Task: estimate the PBE result for MgZnSn₂O₆ (R3, No. 146) ((0001) in-plane biaxial strain of -1%).
Answer: mean atomic volume 12 Å3/atom

Q: What does MACE-MPA-0+D3(BJ) (machine-learned potential) give for vacancy-ordered double perovskite caesium hexachlorogermanate?
A: The mean atomic volume is 30 Å3/atom.
When Cs2GeCl6 (Fm-3m) is measured, the volume is 29.56 Å³/atom (diffraction).

Task: estimate the PBEsol result for wurtzite indium(III) arsenide.
Answer: mean atomic volume 29 Å3/atom
When InAs (F-43m) is measured, the volume is 27.79 Å³/atom (diffraction).

Q: What does PBE give for lithium orthoantimonate (I4/mmm, No. 139)?
A: The mean atomic volume is 10 Å3/atom.
Experimentally, Li3SbO4 (P2/c) has a volume of 9.49 Å³/atom (293 K, diffraction).